As measured, Fe (Im-3m) has a work function of 4.67 eV ((001) face). the cubic Fe (001) surface (Fm-3m) (3.4 Å slab) was studied in PBE, where its work function equals 4.79 eV.

Within PBEsol, a sheet of HfTaS2Se2 (Pm) (2 layers) (remark: doubtful) is found to have a work function of 5.15 eV.

As measured, S2Ta (P-3m1) has a work function of 5.2 eV. A two-dimensional structure of 1T-S₂Ta (4 ML) was studied in PBE+D3(BJ), where its work function equals 5.09 eV.

Within RPBE, the tetragonal Ge₂W (110) surface (I4/mmm) (11.7 Å slab) is found to have a work function of 4.03 eV.

the MgAgAs-type AuScSn (110) surface (11.3 Å slab) was studied in PBE, where its work function equals 4.13 eV.

Bi substituting for Se in a sheet of Sb2SeTe2 (under +1.2% of biaxial strain in its plane, 1 in 7) was studied in PBE, where its work function equals 4.84 eV.

A (10-10) film of Nb2C (about 11 Å thick) was studied in LDA, where its work function equals 3.56 eV.

In experiments on Au (Fm-3m), the work function is 5.31 eV (photoelectric). the dhcp Au (0001) surface (4.8 Å slab) was studied in PBEsol, where its work function equals 5.64 eV.